DFT results

Crystal & Space group & System & Functional & Remark & Result & lab value \\
\hline
CsGdSiS$_4$ & P2$_1$2$_1$2$_1$ & - & DFT-r2SCAN & the magnetic order is undecided & net moment 0.00 μB per atom & - \\
Sc2PbS & R-3m & - & DFT-r2SCAN & - & density 6.40 g/cm³; energy above competing phases 55 meV/atom; cohesive energy 4.76 eV/atom; states at Fermi level 0.74 per eV per atom & - \\
Tl$_2$PdF$_6$ & Fm$\bar{3}$m & - & r2SCAN+rVV10 & - & bulk modulus 28 GPa & - \\
fluorite-type strontium chloride & Fm$\bar{3}$m & - & DFT-r2SCAN & - & volume 28.5 Å³ per atom & volume = 28.23 Å³/atom (diffraction) \\
Sr$_2$SnSe$_4$ & Ama2 & - & r2SCAN+rVV10 & - & energy of formation -1.54 eV per atom & - \\
Ni$_4$Si & I4/m & - & DFT-r2SCAN & - & volume 10.4 Å³ per atom & - \\
PbUO$_4$ (lead uranate) & Pbcm & - & AMSET (on r2SCAN's bands) & - & mobility of electrons in the photodiode 0.3 cm²/(V s); mobility of holes in the photodiode 9.4 cm²/(V s) & - \\
Bi$_2$FeS$_4$ & Pnma & - & DFT-r2SCAN & - & shear modulus 21 GPa; Young's modulus 53 GPa & - \\
Cu3GeSe4 & I-42m & - & r2SCAN+rVV10 & - & density 5.79 g/cm³; energy above competing phases -14 meV/atom; cohesive energy 3.71 eV/atom; states at Fermi level 0.50 per eV per atom & - \\
AgMgGaSe$_3$ & I$\bar{4}$2d & - & r2SCAN+rVV10 & - & density 4.87 g/cm³; energy above competing phases 19 meV/atom; cohesive energy 3.50 eV/atom & - \\
TiMo$_3$ & Immm & - & DFT-r2SCAN & - & volume 15.6 Å³ per atom & - \\
orthorhombic zinc silicon nitride & - & - & an optimally tuned hybrid (PBE-based, with a spin-orbit correction) & - & theoretical excess of the least direct gap over the band gap, by the optimally tuned hybrid 0.30 eV & - \\
Hf$_2$Sb$_3$Te & Cm & - & r2SCAN+rVV10, with independent particles & - & film's extinction coefficient k at 193 nm 2.64; film's refractive index n at 193 nm 1.58 & - \\
Ac$_4$P$_3$S & Cmmm & - & r2SCAN+rVV10 & - & spin polarisation of the current, negative for the minority spin 0.00 %; root-mean-square Fermi velocity 7.35 10⁵ m/s; lowest plasma frequency of any direction 3.33 eV; resistivity times mean free path 32.2 10⁻¹⁶ Ω m²; resistivity times mean free path, along the best axis 31.5 10⁻¹⁶ Ω m²; resistivity times mean free path, along the worst axis 33.4 10⁻¹⁶ Ω m² & - \\
LiNi$_2$Si & Fm$\bar{3}$m & - & DFT-r2SCAN & - & density 6.13 g/cm³; energy above competing phases -47 meV/atom; cohesive energy 4.37 eV/atom; states at Fermi level 0.54 per eV per atom & - \\
ZrTa$_2$C$_3$ & P$\bar{3}$m1 & - & DFT-r2SCAN & - & resistivity at 300 K of a square wire 8 nm wide in r2SCAN 34.5 μΩ cm & - \\
Y2PdSb2 & P-4m2 & - & r2SCAN+rVV10 & - & volume 26.1 Å³ per atom & - \\
Ba$_3$As$_2$P & P$\bar{6}$2m & (11$\bar{2}$1) slab & r2SCAN+rVV10 & may be polar & surface energy 0.76 J/m² & - \\
Li$_2$AgGa$_2$ & R$\bar{3}$m & (0001) slab & DFT-r2SCAN & - & work function 2.65 eV & - \\
ZnMn2O4 & I41/amd & - & r2SCAN+U & - & free path beyond which half of the heat is carried at 300 K by the Boltzmann equation in r2SCAN+U 125.2 nm; share of the heat-carrying phonons' scattering that is by four-phonon collisions at 300 K by the Boltzmann equation in r2SCAN+U 4.9 % & - \\
Bi$_3$ScO$_6$ & R$\bar{3}$ & - & r2SCAN+rVV10 & - & density 8.09 g/cm³; energy above competing phases 65 meV/atom; cohesive energy 4.82 eV/atom & - \\
ZrSeS & P$\bar{3}$m1 & - & DFT-HSE06 & - & theoretical least direct gap 1.40 eV & - \\
LaB3O6 & C2/c & - & DFT-r2SCAN & - & density 4.20 g/cm³; energy above competing phases 7 meV/atom; cohesive energy 6.93 eV/atom & density = 4.18 g/cm³ (monoclinic, single crystal) \\
CsAlS$_2$ & C2/c & - & r2SCAN+rVV10 & - & theoretical Kane energy of the transition across the least direct gap 0.00 eV & - \\
Cu2Mn(AsO4)2 & P-1 & - & r2SCAN+U & - & energy of formation -1.37 eV per atom & - \\
CrSeCl & Pmmn & - & r2SCAN+rVV10 & - & shear modulus 26 GPa; Young's modulus 63 GPa & - \\
MnSc$_2$O$_4$ & Fd$\bar{3}$m & - & Boltzmann equation in r2SCAN+U & - & share of the lattice thermal conductivity that is tunnelling between modes at 300 K by the Boltzmann equation in r2SCAN+U 3.00 %; mean width of the phonons, as a share of their frequency, at 300 K by the Boltzmann equation in r2SCAN+U 1.40 % & - \\
Y3Ga5O12 & Ia-3d & - & DFT-HSE06 & - & net moment 0.00 μB per atom & - \\
Ag$_2$CdGeSe$_4$ & I$\bar{4}$ & temperature: 300 & DFT-r2SCAN & - & lattice thermal conductivity along c at 300 K by the Boltzmann equation in r2SCAN 0.47 W/(m K) & - \\
Dy2AlGe & Amm2 & (111) surface & DFT-r2SCAN & - & surface energy 1.19 J/m² & - \\
Th3N4 & R-3m & temperature: 300 & DFT-PBEsol & - & lattice thermal conductivity along c at 300 K by the Boltzmann equation in PBEsol 4.94 W/(m K) & - \\
Li$_2$Sr$_2$Mg$_{15}$ & R$\bar{3}$m & (01$\bar{1}$1) slab & DFT-r2SCAN & - & surface energy 0.71 J/m² & - \\